Calculated properties

Within DFT (PBE), orthorhombic HfZr$_2$CN$_2$ (Imm2) (shear strain of +3.6% between the [001] and [100] directions) is found to have a density of states within about 0.2 eV of the Fermi level of 0.281 states/eV per atom, an energy relative to the unstrained cell of 9.968 meV/atom and a shear stress of 7.276 GPa.
HfZr4N5 (R-3m) (+2% biaxial strain in the (0001) plane) was studied in DFT (PBE), where its strain normal to the (0001) plane equals -1.652 %.
Within HSE06@PBE, hexagonal WMoS$_2$Se$_2$ (P-6m2) (biaxial ε$_∥$ = -3.6%, (0001) plane) is found to have a theoretical smallest direct gap of 1.987 eV. Measurements on WMoS2Se2 (alloy, P63/mmc) find an optical gap of 1.74 eV (nanostructure, UV-Vis absorbance).
Within DFT (PBEsol), VO2 (I4/m) is found to have a formation energy of -2.42 eV/atom. Experimentally, VO2 (P21/c) has a formation enthalpy of -713.8 kJ/mol (298 K, Kubaschewski thermochemical tables).